First-principles data

According to DFT (PBEsol), HfTi3Ga2 [P-3m1] has a volume of 16 Å³ per atom.
At the DFT (PBEsol) level, Au2 Si5 Sr2 Zn1 [#38] (+1% uniaxial strain along [100], other dimensions held) shows a density of states within about 0.2 eV of the Fermi level of 0.364 states/eV per atom, an energy relative to the unstrained cell of 0.633 meV/atom and a uniaxial stress, positive in tension of 1.094 GPa.
According to DFT (PBEsol), Nb1 Se2 Te2 W1 [#156] has a density of states within about 0.2 eV of the Fermi level of 0.553 states/eV per atom.
According to DFT (r2SCAN), As1 Ca2 Mg1 Sb1 [#36] (remark: without LO-TO splitting) has a highest zone-center phonon frequency of 282 cm⁻¹.
According to DFT (r2SCAN), IrCoAl2 [Fm-3m] (on the lattice of IrRhAl2) has a net magnetic moment of 0.2 μB per atom.
According to DFT (PBEsol), Ca2CdBi2 [Cmc21] has a computed band gap of 0.0 eV.
According to DFT (LDA), Al5C3N [P63mc] (+2% biaxial strain in the (0001) plane) has an energy relative to the unstrained cell of 11.56 meV/atom and a mean in-plane stress, positive in tension of 8.299 GPa.
At the DFT (r2SCAN) level, wurtzite InSb [P63mc] (-1.5% biaxial strain in the (0001) plane) shows a volume of 34 Å³ per atom. Measurements on unstrained InSb (F-43m) find a volume of 34.12 Å³/atom (diffraction).
At the hybrid DFT (HSE06) level, Al1 Co1 Ir1 Ta1 [#160] (-2% biaxial strain in the (110) plane) shows a largest spin moment on one atom of 1.791 μB.
At the DFT (PBEsol) level, Al4 Cu1 Ir1 [#97] (remark: doubtful: the cell and its end members may not have kept one structure) shows an energy of mixing from Al2Cu and Al2Ir in the I4/mcm structure of -22.62 meV/atom.
According to DFT (r2SCAN), Ge2 Ta1 Ti1 V2 [#99] has a formation energy of -0.5 eV per atom.
At the DFT (LDA) level, Pt1 S4 Sn1 [#164] shows a hole mass (harmonic mean over directions) of 1.180 m_e.
At the DFT (PBEsol) level, Rh1 Sn1 Sr1 [#129] (remark: without LO-TO splitting) shows a highest zone-center phonon frequency of 195 cm⁻¹.
According to DFT (LDA), Al1 As2 Ga3 P2 [#35] has a computed smallest direct gap of 1.175 eV.
At the DFT (r2SCAN) level, WIr [P4/mmm] shows a lattice constant a of 2.766 Å, a lattice constant c of 3.911 Å, a density of 20.87 g/cm³ and a mean distance to the nearest neighbour of 2.766 Å.
At the DFT (PBEsol) level, Mg3 Zr2 [#166] (+3% biaxial strain in the (0001) plane) shows a lowest optical phonon at the zone centre (negative if imaginary) of 65.87 cm⁻¹.
According to PET-OMat-S (machine-learned potential), Ni1 Ru5 [#123] has an elastic constant C44 of 203.1 GPa, a Poisson's ratio (Hill average) of 0.266, a longitudinal speed of sound in a polycrystal of 6.310 km/s, a transverse speed of sound in a polycrystal of 3.562 km/s and an elastic Debye temperature of 497.0 K.
According to hybrid DFT (HSE06), Pb3SnS2Se2 [Cmmm] has a volume of 28 Å³ per atom.
According to SevenNet-0 (machine-learned potential), Bi1 Br6 Cs1 Zn1 [#149] has a lowest optical phonon at the zone centre (negative if imaginary) of 29.64 cm⁻¹.
According to DFT (LDA), Br5 In2 K3 [#139] has a computed smallest direct gap of 1.712 eV.
According to DFT (PBEsol), L21 NbCo$_{2}$Al (+4.5% shear strain between [001] and [110]) has a net magnetic moment of 0.5 μB per atom. In experiments on unstrained NbCo2Al (Fm-3m), the saturation moment per atom is 0.3375 μB.
At the PET-OMat-S (machine-learned potential) level, Al1 B7 N8 [#156] shows a volume of 7 Å³ per atom.
At the hybrid DFT (HSE06) level, CsLiCu2Br4 [I222] (-0.5% uniaxial strain along [100]) shows a computed band gap of 3.7 eV.
At the MACE-MPA-0 (machine-learned potential) level, HgZn3Se2Te2 [R3m] (-1% uniaxial strain along [1-100]) shows a volume of 28 Å³ per atom.
According to hybrid DFT (HSE06), Bi1 Sb1 Sc2 [#194] has a lowest optical phonon at the zone centre (negative if imaginary) of 57.79 cm⁻¹.
At the DFT (r2SCAN) level, Al1 La2 Lu1 O6 [#14] shows a computed smallest direct gap of 4.778 eV.
At the SCAN level, Al1 In2 P1 Te3 [#8] shows a computed band gap of 0.3 eV.
At the DFT (PBEsol) level, CsN3 [R-3m] shows a mean electron effective mass of 0.83 electron masses.
At the rMS-RPBEl level, Pt1 Ti1 Y1 [#129] shows a density of states within about 0.2 eV of the Fermi level of 1.056 states/eV per atom.
At the DFT (r2SCAN) level, Be1 Cd2 S1 Se2 [#156] shows a volume of 24 Å³ per atom.
According to B1WC, Au1 F1 Ra1 Se1 [#129] (-1.5% biaxial strain in the (110) plane, other dimensions held) has a computed band gap of 1.2 eV.
According to r²SCAN+D3(BJ), Bi1 F8 Mg1 Sb1 [#8] has a mean electron effective mass of 1.87 electron masses.